DFT results

HSE06 run on BaTiSe₃ [#20] finished: calculated E_g = 0.00 eV; vs experiment: BaTiSe3 (P31c): band gap 0.2 eV (lowest absorption edge in polarised infrared transmission)
r²SCAN run on Na₃Np₂HfS₆ [#12] finished: calculated E_g = 0.00 eV
r2SCAN+rVV10 run on C₂H₁₀Cl₄CuN₂ [#14] finished: calculated E_g = 0.98 eV
HSE06 run on AgBiZrS₄ [#74] finished: calculated E_g = 1.36 eV
HSE06 run on Ba₃SiO [#74] finished: calculated E_g = 0.33 eV; vs experiment: Ba3SiO (orthorhombic inverse perovskite, Pnma): band gap 0.62 eV (ceramic, 300 K, diffuse reflectance)
HSE06 run on C₈H₁₂FeN₂O₄S [#26] finished: calculated E_g = 3.93 eV
r²SCAN run on TiCoOsAl [#216] finished: calculated E_g = 0.22 eV
HSE06 run on BaPt₂As₂ [#12] finished: calculated E_g = 0.05 eV
HSE06 run on Sr₁₀MgRu₄O₂₀ [#87] finished: calculated E_g = 1.05 eV
HSE06 run on H₂SO₅ [#61] finished: calculated E_g = 7.26 eV
HSE06 run on CeMgPa₂O₈ [#119] finished: calculated E_g = 3.67 eV
HSE06 run on Cs₃CdCl₅ [#140] finished: calculated E_g = 4.98 eV
HSE06 run on KPbFe₂Br₈ [#12] finished: calculated E_g = 0.15 eV
HSE06 run on chalcopyrite MgSiAs₂ [#122] finished: calculated E_g = 1.81 eV; vs experiment: band gap 1.83 eV
HSE06 run on Ag₃RuF₆ [#14] finished: calculated E_g = 2.00 eV
HSE06 run on Ag2SnTe2 [C2/c] finished: calculated E_g = 0.59 eV
r²SCAN run on CoSn [#194] finished: calculated E_g = 0.00 eV; vs experiment: CoSn (P6/mmm): band gap 0 eV (metallic, no gap)
HSE06 run on TlAlGeS₃ [#11] finished: calculated E_g = 1.11 eV
r²SCAN run on TaCrB₃ [#63] finished: calculated E_g = 0.00 eV
r2SCAN+rVV10 run on CaBiS2F [P4/nmm] finished: calculated E_g = 0.91 eV
HSE06 run on MgSnMoO₆ [#102] finished: calculated E_g = 2.50 eV
HSE06 run on EuMnFeCmO₆ [#216] finished: calculated E_g = 0.19 eV
HSE06 run on Ca₂PuZrN₄ [#10] finished: calculated E_g = 1.47 eV
HSE06 run on C₄H₅ErN₂O₇S [#14] (remark: 4f levels left out) finished: calculated E_g = 4.80 eV